DFT results

crystal & space group & system & method & result & experiment \\
\hline
C20H19NO4 & P-1 & -3.6% biaxial strain in the (010) plane, other dimensions held & r2SCAN+D3(BJ) & computed smallest direct gap 2.074 eV & - \\
tetragonal BaZrN2 & P4/nmm & +1.5% uniaxial strain along [001] & HSE06 & computed smallest direct gap 2.154 eV; hole mass (harmonic mean over directions) 0.531 m_e; energy relative to the unstrained cell 1.141 meV/atom; uniaxial stress, positive in tension 1.387 GPa & unstrained BaZrN2 (P4/nmm): smallest direct gap 1.99 eV (298 K, diffuse reflectance) \\
trigonal CaHfN2O8 & P-3 & - & HSE06 & computed smallest direct gap 5.589 eV; hole mass (harmonic mean over directions) 1.673 m_e & - \\
hexagonal Mg2Y2O5 & P6_3/mmc & on the lattice of Mg2Sc2O5 & r2SCAN & computed smallest direct gap 3.753 eV & - \\